Simulation summary

HfSnPtS₆ in P3̄1c was studied in SCAN+rVV10, where its E_f equals -0.90 eV/atom. ZrCoSi3 in Cmmm was studied in HSE06, where its E_f equals -0.61 eV/atom. Within r2SCAN, Ca₂SnO₄ in I4/mmm is found to have an average volume per atom of 13.8 Å³/atom. Measurements on Ca2SnO4 (Pbam) find a volume of 13.02 Å³/atom (diffraction). Ge₃SnSe₂Te₂ in P4mm (-1.6% [110] uniaxial strain) was studied in HSE06, where its calculated Eg equals 0.47 eV. Within HSEsol, C₁₀H₈Br₂F₂N₂Pd in P1̄ (under 1 GPa pressure) is found to have a conduction-band effective mass of 1.52 m_0. CdHg₃S₄ in P4̄3m ((110) in-plane biaxial strain of -3%) was studied in MACE-MPA-0+D3(BJ) (machine-learned potential), where its E(ε) − E(0) equals 10.66 meV atom⁻¹ and its average of the two in-plane principal stresses (tension taken as positive) equals -2.144 GPa. Within PBEsol, UCu₂Si₂ in P4/nmm is found to have an average volume per atom of 15.2 Å³/atom. As measured, UCu2Si2 (I4/mmm) has a volume of 15.75 Å³/atom (diffraction). SiSe₂ in P3̄m1 ((0001) in-plane biaxial strain of +0.75%) was studied in r2SCAN+rVV10, where its harmonic average of the effective mass of holes over crystal directions equals 0.379 m_0, its E(ε) − E(0) equals 1.443 meV atom⁻¹ and its average of the two in-plane principal stresses (tension taken as positive) equals 1.473 GPa. Mn₃FePt₄ in P2/m was studied in PBEsol, where its calculated density equals 14.82 g/cc, its mean nearest-neighbor separation equals 2.661 Å, its a-axis length equals 4.556 Å, its b equals 2.795 Å, its unit-cell parameter c equals 9.092 Å and its cell angle beta (conventional cell) equals 104.3 degrees. Within PBEsol+DMFT, Ni₂BiSbO₈ in Immm (in the unit cell of Fe₂BiSbO₈) is found to have a maximum dynamically screened moment of a d shell in the paramagnetic state of 0.669 μB, a max. instantaneous d moment of 1.373 μB and a mass enhancement m*/m of 2.339. Within r2SCAN, Mg₃Zn₄Te₇ in Cm (in the unit cell of Cd₃Zn₄Te₇) is found to have a calculated Eg of 2.13 eV. Within r2SCAN, Pd₆BiAs in R3̄m (uniaxial ε_[0001] = +1.5%, ε⊥ = 0) is found to have a density of states within about 0.2 eV of the Fermi energy of 0.614 states/eV per atom, an E(ε) − E(0) of 2.398 meV atom⁻¹ and a tension-positive uniaxial stress of 3.083 GPa. Within PBEsol, GaAl4Sb5 in I-4m2 is found to have an E_f of -0.11 eV/atom. Within LDA, UCo₂Ge₂ in P4/mmm is found to have a density of states within about 0.4 eV of the Fermi energy of 1.795 states/eV per atom, an electron spin polarization in an energy window around EF of 6.44 % and a largest atomic spin magnetic moment of 1.320 μB. Within PBEsol+DMFT, MoClI₃ in P6₃mc is found to have a maximum dynamically screened moment of a d shell in the paramagnetic state of 1.813 μB and a max. instantaneous d moment of 2.289 μB. Within r2SCAN, RbCl3 in R-3m is found to have a minimum optical phonon frequency ω_min at the Γ point (imaginary modes negative) of 50.54 cm⁻¹. Within HSE06, MnFeGe in Pmmn (under 6 GPa pressure) is found to have a density of states within about 0.2 eV of the Fermi energy of 0.406 states/eV per atom, an electron spin polarization in an energy window around EF of -24.33 % and a largest atomic spin magnetic moment of 4.018 μB. C8H8N2O2 in C2/c (at 4.5 GPa) was studied in HISS, where its conduction-band effective mass equals 1.20 m_0. Cs₂AuBi in Cmcm ((100) in-plane biaxial strain of +3%) was studied in HSE06, where its d_max from Bi to its first coordination shell equals 2.760 Å and its strain perpendicular to the (100) plane equals -1.150 %. Within r2SCAN, YGaSnSi in P4/mmm ((110) in-plane biaxial strain of +1%) (remark: doubtful) is found to have a density of states within about 0.2 eV of the Fermi energy of 0.372 states/eV per atom. PbMgSe₂ in Cm was studied in r2SCAN, where its average volume per atom equals 25.0 Å³/atom. Au2InSb2 in P63/mmc was studied in PET-OMAD-S (machine-learned potential), where its single-crystal elastic constant C11 equals 91.89 GPa, its single-crystal elastic constant C12 equals 80.81 GPa, its single-crystal elastic constant C13 equals 65.69 GPa, its single-crystal elastic constant C33 equals 107.2 GPa and its single-crystal elastic constant C44 equals -1.76 GPa. Within PBEsol, MgCdHg₄S₂Se₄ in P1 is found to have an average volume per atom of 27.0 Å³/atom. Within PBEsol+D3(BJ), Si2C3 in C2/m (-1% uniaxial strain along [100]) is found to have a harmonic average of the effective mass of holes over crystal directions of 0.417 m_0, an E(ε) − E(0) of 1.337 meV atom⁻¹ and a tension-positive uniaxial stress of -4.411 GPa. C₄H₁₂F₄O₂Se₂Sn₂ in P1̄ (under 0.5 GPa pressure) was studied in PBEsol+D3(BJ) (remark: doubtful), where its conduction-band effective mass equals 2.15 m_0. Within PET-OMAD-S+D3(BJ) (machine-learned potential), ZrTiSnS₆ in R3̄ (R3̄ ordered phase, 100% dissimilar pairs) (remark: doubtful: it relaxed to a cell whose proportions differ from the given one's by over 8%) is found to have an average volume per atom of 19.6 Å³/atom. Within HSE06, UBi₂O₆ in P3̄m1 ((0001)-plane biaxial strain: +1.5%, cell clamped out of plane) is found to have a calculated Eg of 2.79 eV. Fe₂Si in P3̄m1 (-0.8% [0001] uniaxial strain) was studied in PBEsol, where its E(ε) − E(0) equals 0.860 meV atom⁻¹ and its tension-positive uniaxial stress equals -3.367 GPa. Within PET-OMat-S (machine-learned potential), LaCdGa in P6₃/mmc is found to have a bulk modulus B0 of 53 GPa. Y₂WMoGe₂C in Cm (+3% [001] uniaxial strain) was studied in PBEsol (remark: doubtful: the average over energy may be far from the value at the Fermi level itself, and can even change the other way), where its density of states within about 0.2 eV of the Fermi energy equals 0.275 states/eV per atom. Within LDA (VWN), Ru₄Mo₃ in I4/mmm is found to have a calculated Eg of 0.00 eV. Within HSE06+BSE, GeCl₄ in I4̄2m (under 6 GPa pressure) is found to have a binding energy E_bind of the lowest momentum-direct exciton of 1.394 eV, a lowest bright exciton energy of 4.417 eV and a real part of the complex refractive index at 589 nm with excitonic effects of 1.937.